compound; space group; case; observed; method; remark; result
monoclinic Al5AsGaP5; Pm, #6; -; -; r²SCAN+D4; -; "computed widest gap near the Fermi level 1.756 eV; computed gap between filled and empty levels 1.756 eV"
trigonal Cd5STe5Zn; P3m1, #156; neutral S antisite on the Te site (site 2 of 5), calculated in a cell of 36 atoms; -; DFT (r2SCAN); -; "computed widest gap near the Fermi level 0.627 eV; computed gap between filled and empty levels 0.627 eV"
triclinic Al5As4Ga3Sb4; P1, #1; Si atom occupying an Al lattice site (site 1 of 5), 1 out of 10; -; DFT (r2SCAN); -; "computed widest gap near the Fermi level 0.328 eV; computed gap between filled and empty levels 0.000 eV"
monoclinic lithium hexatitanate; C2/m, #12; Ta atom occupying a Ti lattice site (site 2 of 3), 1 out of 12; undoped Li2Ti6O13 (C2/m): band gap 3.52 eV (powder); vdW-DF2; -; "computed widest gap near the Fermi level 3.059 eV; computed gap between filled and empty levels 0.000 eV"
rhombohedral Mg3O8Zn5; R3m, #160; neutral vacancy on the Zn sublattice (site 4 of 5), calculated in a cell of 48 atoms; -; hybrid DFT (HSE06); doubtful: the moment doesn't fit the electron count, so bands are partly filled on this k-mesh; "computed widest gap near the Fermi level 1.812 eV; computed gap between filled and empty levels 0.000 eV; net spin moment of the cell 1 μB; largest spin moment on one atom 0.567 μB"
Na2PbMnCl6; R3; Cr substituting for Mn, 1 in 4; -; DD-RSH-CAM; doubtful; "computed widest gap near the Fermi level 5.176 eV; computed gap between filled and empty levels 5.176 eV"
monoclinic Br3Cs5I2; C2/m, #12; -; -; HISS; -; "computed widest gap near the Fermi level 5.317 eV; computed gap between filled and empty levels 5.317 eV"
Cu2GaAlTe4; I-4; Hg substituting for Ga, 1 in 4; Cu2GaAlTe4 (alloy, I-42d): band gap 1.65 eV (film, optical absorption); DFT (r2SCAN); -; "computed widest gap near the Fermi level 0.806 eV; computed gap between filled and empty levels 0.000 eV"
Tl2InBiBr6; R3; neutral O interstitial, 30-atom cell; -; DD-r²SCANH; -; "computed widest gap near the Fermi level 2.405 eV; computed gap between filled and empty levels 2.405 eV"
cubic Ca6Se8Zr; Fm-3m, #225; -; -; r²SCAN+D3(BJ); -; "computed widest gap near the Fermi level 2.043 eV; computed gap between filled and empty levels 2.043 eV"
tetragonal Cu2LiSe4Ta; P-42m, #111; W atom occupying a Ta lattice site, 1 out of 4; -; DFT (PBEsol); -; "computed widest gap near the Fermi level 1.135 eV; computed gap between filled and empty levels 0.000 eV"
cubic Cu3Sb4Y3; I-43d, #220; As atom occupying a Sb lattice site, 1 out of 16; -; TPSSh; -; "computed widest gap near the Fermi level 0.739 eV; computed gap between filled and empty levels 0.739 eV"
trigonal Mg3S5Se3Zn5; P3m1, #156; neutral F interstitial, calculated in a cell of 48 atoms; -; DFT (r2SCAN); doubtful: the moment doesn't fit the electron count, so bands are partly filled on this k-mesh; "computed widest gap near the Fermi level 2.355 eV; computed gap between filled and empty levels 0.000 eV"
BeZn4S5; I-4m2; B substituting for Zn (site 2 of 2), 1 in 20; -; hybrid DFT (HSE06); -; "computed widest gap near the Fermi level 3.648 eV; computed gap between filled and empty levels 0.000 eV"
trigonal Mg4S7SeZn4; P3m1, #156; neutral vacancy on the Zn sublattice (site 3 of 4), calculated in a cell of 48 atoms; -; hybrid DFT (HSE06); -; "computed widest gap near the Fermi level 2.733 eV; computed gap between filled and empty levels 0.000 eV; net spin moment of the cell 2 μB; largest spin moment on one atom 0.358 μB"
monoclinic Be2Te3Zn; Cc, #9; neutral vacancy on the Be sublattice (site 2 of 2), calculated in a cell of 36 atoms; -; DFT-LDA; -; "computed widest gap near the Fermi level 2.081 eV; computed gap between filled and empty levels 0.000 eV"
monoclinic YDS; P21/m, #11; Ge atom occupying an O lattice site (site 3 of 5), 1 out of 28; -; DSH; doubtful; computed widest gap near the Fermi level 3.322 eV
orthorhombic Se3TeZn4; Pmm2, #25; Br atom occupying a Te lattice site, 1 out of 4; -; r²SCAN+D3(BJ); -; "computed widest gap near the Fermi level 1.403 eV; computed gap between filled and empty levels 0.000 eV"
trirutile zinc tantalate; -; C atom occupying an O lattice site (site 1 of 2), x_C = 8.33%; undoped ZnTa2O6 (Pbcn): band gap 4.36 eV; DD-r²SCANH; -; "computed widest gap near the Fermi level 2.501 eV; computed gap between filled and empty levels 2.501 eV; net spin moment of the cell 2 μB; largest spin moment on one atom 1.076 μB"
monoclinic Al8As5PSb2; Pm, #6; neutral As antisite on the Al site (site 2 of 8), calculated in a cell of 48 atoms; -; RS-DDH; -; "computed widest gap near the Fermi level 1.042 eV; computed gap between filled and empty levels 1.042 eV"
monoclinic Ba2BrCIN2; Cm, #8; -; -; DD-r²SCANH; -; "computed widest gap near the Fermi level 6.313 eV; computed gap between filled and empty levels 6.313 eV"
orthorhombic BaCaMnTe3; Cmcm, #63; neutral Mn antisite on the Te site (6-fold site), calculated in a cell of 36 atoms; -; HSE03; not the ground state; "computed widest gap near the Fermi level 0.860 eV; computed gap between filled and empty levels 0.646 eV; net spin moment of the cell 33 μB; largest spin moment on one atom 4.562 μB"
cubic scandium(III) oxide; Ia-3, #206; Sr atom occupying a Sc lattice site (site 1 of 2), 1 out of 16; undoped Sc2O3 (Ia-3): band gap 5.9 eV (single crystal); hybrid DFT (HSE06); doubtful: the k-mesh, or the interpolation on it, may be too coarse; computed widest gap near the Fermi level 5.456 eV
rhombohedral H6Li4Ru; R-3c, #167; -; -; hybrid DFT (HSE06); -; "computed widest gap near the Fermi level 3.886 eV; computed gap between filled and empty levels 3.886 eV"
CuSiO3; Pmma; -; CuSiO3 (dehydrated dioptase, R-3): band gap 3.52 eV (powder, 300 K, UV-VIS reflectance); LDA+U; "not the ground state; doubtful"; computed widest gap near the Fermi level 1.637 eV
tetragonal AsIn6P5; P-4m2, #115; Se atom occupying a P lattice site (site 3 of 3), 1 out of 10; -; hybrid DFT (HSE06); -; "computed widest gap near the Fermi level 0.886 eV; computed gap between filled and empty levels 0.000 eV"
tetragonal CaCu2S4Si; I-42m, #121; Pd atom occupying a Cu lattice site, 1 out of 8; -; hybrid DFT (HSE06); doubtful; computed widest gap near the Fermi level 1.386 eV
monoclinic Ag2HgS2Se2Sn; C2, #5; Au atom occupying an Ag lattice site, x_Au = 25%; -; GW (G0W0 from HSE06); -; "computed widest gap near the Fermi level 1.318 eV; computed gap between filled and empty levels 1.318 eV"
monoclinic Ag2CuFrSe2; C2/m, #12; Ca atom occupying an Ag lattice site, 1 out of 8; -; DD-r²SCANH; -; "computed widest gap near the Fermi level 1.943 eV; net spin moment of the cell 1 μB; largest spin moment on one atom 0.085 μB"
monoclinic La2NbO8Ta; P2, #3; P atom occupying an O lattice site (site 1 of 4), x_P = 12.5%; -; evGW@r²SCAN; -; "computed widest gap near the Fermi level 2.036 eV; computed gap between filled and empty levels 2.036 eV"
hexagonal lithium borocarbide; P63/mmc, #194; Ge atom occupying a B lattice site, 1 out of 18; -; DFT-LDA; -; "computed widest gap near the Fermi level 0.758 eV; computed gap between filled and empty levels 0.000 eV"
orthorhombic BeS2Se2Zn3; Cmm2, #35; neutral vacancy on the Se sublattice, calculated in a cell of 32 atoms; -; evGW0@PBEsol; -; "computed widest gap near the Fermi level 3.246 eV; computed gap between filled and empty levels 3.246 eV"